{"compound": "cubic ordered Mg0.5Cd0.5Ag", "space_group": "Fm-3m, cubic", "method": "PBEsol", "volume [Å³ per atom]": 17.9, "measured": "volume 18.29 Å³/atom (diffraction)"}